Formula; Symmetry; System; Functional; Remark; Result; experimental value
Cu1 Ta2; P4/mmm, No. 123; -; PBEsol; -; volume 17 Å³/atom; -
Ga1 In1 S2; -; two-dimensional crystal; LDA; -; ionization potential 6.5 eV; -
Co2 Ge3 Pt4; Amm2, No. 38; +1% biaxial strain in the (001) plane; MACE-MPA-0 (machine-learned potential); -; "energy relative to the unstrained cell 1.636 meV/atom; mean in-plane stress, positive in tension 1.776 GPa"; -
AgCu2Sn; Amm2; +1% biaxial strain in the (100) plane; SevenNet-0 (machine-learned potential); -; volume 16 Å³/atom; -
HgF2; Fm-3m; -; LDA; -; calculated smallest direct gap 0.693 eV; -
Mo1 Si4 Ti2 Zr1; Pm, No. 6; -3% uniaxial strain along [001]; PET-OMAD-S (machine-learned potential); -; "energy relative to the unstrained cell 7.160 meV/atom; uniaxial stress, positive in tension -5.229 GPa"; -
Al9 Mn8 Nb13; R3m, No. 160; -; PBE; -; volume 15 Å³/atom; -
As1 In2 P1; R3m, No. 160; -; PET-OMAD-S (machine-learned potential); -; volume 27 Å³/atom; -
Ba2ZrTiO6; P4/mmm; -0.5% uniaxial strain along [001]; LDA; -; calculated smallest direct gap 1.989 eV; -
Ca3SiGe5; R3; -1.6% biaxial strain in the (0001) plane; PET-MAD-S 1.6 (machine-learned potential); -; volume 22 Å³/atom; -
Al1 As2 I2 Ta1; Pm, No. 6; at 1 GPa; PBE; -; calculated smallest direct gap 0.715 eV; -
Cd2HfTiO6; R3; -; mBJ; -; calculated smallest direct gap 3.649 eV; -
Ca2PBr; P-6m2; -; PBEsol; -; bulk modulus 37 GPa; -
copper; -; -; rev-vdW-DF2; -; volume 12 Å³/atom; volume 11.81 Å³/atom (diffraction)
Al1 Bi2 In1; P-4m2, No. 115; +1.6% biaxial strain in the (001) plane; PBE; -; "lattice constant a 4.772 Å; lattice constant c 6.519 Å; density 6.261 g/cm³; mean distance to the nearest neighbour 2.859 Å; shortest distance from Bi to its first shell of neighbours 2.826 Å; longest distance from Bi to its first shell of neighbours 2.956 Å"; -
N3 Nb1 Ti2; Immm, No. 71; -1% biaxial strain in the (100) plane; PBE; -; "lattice constant a 3.059 Å; lattice constant b 4.269 Å; lattice constant c 9.078 Å; density 6.462 g/cm³; strain normal to the (100) plane 0.706 %"; -
beta-trigermanium tetranitride; -; +1.5% uniaxial strain along [1-100]; optB88-vdW; -; calculated band gap 2.1 eV; -
B2 Mo1 Ta1; R-3m, No. 166; -; MACE-MPA-0 (machine-learned potential); -; volume 12 Å³/atom; -
cobaltous oxide; P42/mmc, No. 131; on the lattice of PdO; PBEsol; -; "density of states within about 0.2 eV of the Fermi level 1.996 states/eV per atom; mean Fermi velocity 0.940 10⁵ m/s; spin polarisation near the Fermi level -71.94 %; largest spin moment on one atom 1.214 μB"; unstrained CoO (Fm-3m): ordered moment 3.8 μB (for Co, bulk)
scandium orthoaluminate; R3c, No. 161; +3% biaxial strain in the (0001) plane; PBEsol; without LO-TO splitting; highest zone-center phonon 662 cm-1; -
tetragonal lead(II) titanate; -; +3% biaxial strain in the (001) plane; PET-OMat-S (machine-learned potential); doubtful: it relaxed to a cell whose proportions differ from the given one's by over 8%; "energy relative to the unstrained cell 10.62 meV/atom; mean in-plane stress, positive in tension 3.705 GPa"; -
Ca1 O9 Sr2 Ti3; P4/mmm, No. 123; at 3 GPa; PBEsol; -; calculated smallest direct gap 2.230 eV; -
anti-CdCl2-type dicesium oxide; -; -; LDA; -; calculated smallest direct gap 1.357 eV; smallest direct gap 2.2 eV (powder, 4.2 K, optical absorption)
Al5 As1 C3; P63mc, No. 186; -; PBE; -; density of states within about 0.4 eV of the Fermi level 0.103 states/eV per atom; -
Al1 N5 Sc4; I4/m, No. 87; +1.5% uniaxial strain along [001], other dimensions held; PBEsol; -; "energy relative to the unstrained cell 2.717 meV/atom; uniaxial stress, positive in tension 5.578 GPa"; -
cubic potassium metatantalate; -; -; revPBE; -; calculated band gap 2.3 eV; band gap 3.6 eV (powder, diffuse reflectance absorption spectroscopy)
Ge1 N4 Si2; R3m, No. 160; -; GFN1-xTB (tight binding); -; volume 9 Å³/atom; -
Al2 O6 Sn1 Sr1; R32, No. 155; at 12 GPa; WC; -; calculated smallest direct gap 0.853 eV; -
Al1 In1 Se1 Te1; P3m1, No. 156; +1.6% biaxial strain in the (0001) plane; rev-vdW-DF2; -; "lattice constant a 4.121 Å; lattice constant c 16.95 Å; density 4.642 g/cm³; mean distance to the nearest neighbour 2.675 Å; shortest distance from Se to its first shell of neighbours 2.581 Å; longest distance from Se to its first shell of neighbours 2.693 Å"; -
Ba1 Ca1 O6 Zr2; Cmmm, No. 65; -; rigid-ion Morse (force field); -; energy relative to the Imm2 structure 15.24 meV/atom; -
rocksalt silver monochloride; Fm-3m, No. 225; -1.6% uniaxial strain along [001]; MACE-MPA-0 (machine-learned potential); -; volume 22 Å³/atom; unstrained AgCl (Fm-3m): volume 21.33 Å³/atom (diffraction)
alpha-CsCl; Pm-3m; +1.5% biaxial strain in the (111) plane; PBEsol; without LO-TO splitting; highest zone-center phonon 99 cm-1; CsCl (Pm-3m): highest zone-centre phonon 101 cm⁻¹ (film, far-infrared transmission)